Computed values

L12 PdAu3 (Pm-3m)
functional: EAM (force field)
lowest ω_opt(Γ) (< 0 if imaginary): 84.92 cm-1

alpha-quartz GeO2, at 4.5 GPa
functional: rigid-ion Morse (force field)
remark: without LO-TO splitting
ω_max(Γ): 1031 cm-1
measured: GeO2 (P3121) at ambient pressure: highest zone-centre phonon = 960 cm⁻¹ (Raman)

K2TaNbO6 (Pm), (001) plane strained biaxially by -3%
functional: HSE06@PBE
calculated E_gap: 3.7 eV
measured: unstrained KTa0.5Nb0.5O3 (alloy): band gap = 3.6 eV

wurtzite AlN (P63mc), on the lattice of GaN
functional: PET-MAD-S 1.6 (machine-learned potential)
bulk modulus B: 144 GPa
measured: unstrained AlN (wurtzite, P63mc): bulk modulus = 211 GPa

I2O5 (P21/c), (010) plane strained biaxially by -3%
functional: MACE-MPA-0 (machine-learned potential)
V/N: 16 A^3/atom

CdZn3S2Te2 (P-4m2)
functional: MACE-MPA-0 (machine-learned potential)
E_form: -0.6 eV/atom

ordered Sn0.5Ge0.5 (P63mc)
functional: DFT-PBEsol
remark: doubtful: it includes the strain energy of another functional's geometry
E_form: 0.1 eV/atom

CdPbSe2 (P4/mmm)
functional: DFT-PBE
V/N: 27 A^3/atom

GaAlPSb (Pmm2), (010) plane strained biaxially by -1%
functional: DFT (LDA)
V/N: 23 A^3/atom

PbSi3C2Ge2 (Cmm2)
functional: DFT (r2SCAN)
E_form: 0.5 eV/atom

V2Sn2S7Se (P3m1), +2% uniaxial strain along [11-20], other dimensions held
functional: PBE+D3(BJ)
nearest-neighbor distance averaged over all atoms: 2.469 Å
min. Sn–1NN distance: 2.536 Å
longest Sn–X distance (X = first-shell neighbor): 2.555 Å

AgCuCl2 (P3m1), +3.6% (0001) biaxial strain, out-of-plane dimension fixed
functional: DFT (LDA)
remark: doubtful: the gap is so narrow that the bands may be inverted
harmonic mean of the directional hole effective masses: 0.603 m₀

tetragonal PbTiO3 (P4mm), +2% biaxial strain in the (001) plane
functional: DFT-PBEsol
average ε∞: 7.523
directionally averaged long-wavelength refractive index: 2.743
measured: unstrained PbTiO3 (P4mm): electronic permittivity = 6.25, refractive index = 2.668 (ceramic, at 633 nm, 300 K, ellipsometry)

AgIn (P-6m2)
functional: DFT (r2SCAN)
D(E) averaged from about 0.2 eV below to about 0.2 eV above EF: 0.275 states/eV per atom
mean Fermi velocity ⟨vF⟩: 11.77 10⁵ m/s

ordered Ge0.5Si0.5O2 (Cmmm), -1.6% [100] uniaxial strain
functional: DFT-PBEsol
effective mass of electrons: 0.35 m₀

ordered Zr0.5Ti0.5Si (Pmc21), -2% [100] uniaxial strain
functional: DFT (LDA)
lattice parameter a: 3.604 Å
cell parameter along the b axis: 5.126 Å
cell parameter along the c axis: 6.761 Å
density ρ: 5.191 g/cm3
nearest-neighbor distance averaged over all atoms: 2.501 Å
min. Zr–1NN distance: 2.612 Å

Mn2P (P-62m)
functional: DFT-PBE
D(E) averaged from about 0.2 eV below to about 0.2 eV above EF: 0.882 states/eV per atom
spin polarization near EF: 50.63 %
largest single-site spin moment (m_max): 2.697 Bohr magnetons
measured: ordered moment = 0.02 μB (hexagonal, for Mn, 4.2 K, Mn I site)

Zr2TiPtSi4 (Pm), +2% biaxial strain in the (100) plane, other dimensions held
functional: DFT-PBEsol
calculated E_gap: 0.0 eV

In2SSe2 (P-3m1)
functional: DFT (LDA)
remark: doubtful: the gap is so narrow that the bands may be crossed or inverted
calculated minimum direct band gap: 0.597 eV

MgHfSi (P63/mmc)
functional: DFT-PBEsol
density ρ: 7.362 g/cm3
nearest-neighbor distance averaged over all atoms: 2.703 Å
lattice parameter a: 4.440 Å
cell parameter along the c axis: 6.099 Å
average Mg-site bond length (3 nearest neighbors): 2.564 Å

Zr2HfSnTe8, 2D form, in-plane strain: +1.6%, biaxial
functional: DFT (r2SCAN)
work function φ: 5.5 eV

Fe13Co3 (P4/mmm), (001) plane strained biaxially by -1.5%
functional: DFT-PBE
V/N: 11 A^3/atom

Pb2TiMnO6 (P4/mmm)
functional: AM05
remark: doubtful: it includes the strain energy of another functional's geometry
E_form: -1.9 eV/atom

HfNbN2 (P-6m2), (0001) plane strained biaxially by +1%
functional: PET-OMat-S (machine-learned potential)
elastic strain energy: 3.941 meV per atom
average in-plane stress (tensile positive): 5.508 GPa

CuPt-ordered In0.5Ga0.5Sb (R3m), at 4 GPa
functional: DFT-PBEsol
relative volume change: -7.034 %

LiF, at 10 GPa
functional: HSE06@PBE
calculated E_gap: 12.7 eV
measured: LiF (Fm-3m) at ambient pressure: band gap = 13.7 eV (single crystal, direct)

RhAl (P-6m2), constrained to the RhCo lattice
functional: r²SCAN+rVV10
DOS(EF): 0.543 states/eV per atom
mean Fermi velocity ⟨vF⟩: 6.518 10⁵ m/s

Hf2SiN4 (Fd-3m)
functional: AM05
calculated E_gap: 0.0 eV

TiCrP (P-62m)
functional: rev-vdW-DF2
D(E) averaged from about 0.2 eV below to about 0.2 eV above EF: 0.553 states/eV per atom

ordered Zr0.25Ti0.75O2 (C222), +1.5% strain along [010], no Poisson relaxation
functional: GFN1-xTB (tight binding)
calculated E_gap: 1.7 eV

wurtzite CdS (P63mc)
functional: DFT-PBE
GH: 17.46 GPa
Young's modulus (Voigt–Reuss–Hill average): 47.29 GPa
c11: 78.99 GPa
c12: 45.26 GPa
c13: 37.95 GPa
measured: shear modulus = 15 GPa (hexagonal, 293 K, polycrystal average from single-crystal data), Young's modulus = 45 GPa, C11 = 90.7 GPa, C12 = 52.08 GPa (hexagonal, single crystal, 298 K), C13 = 46.38 GPa (quoted from Bolef et al.)

FeCoPt2 (I-4m2)
functional: DFT (r2SCAN)
D(E) averaged from about 0.2 eV below to about 0.2 eV above EF: 0.660 states/eV per atom
mean Fermi velocity ⟨vF⟩: 3.530 10⁵ m/s
spin polarization near EF: -52.58 %
largest single-site spin moment (m_max): 3.257 Bohr magnetons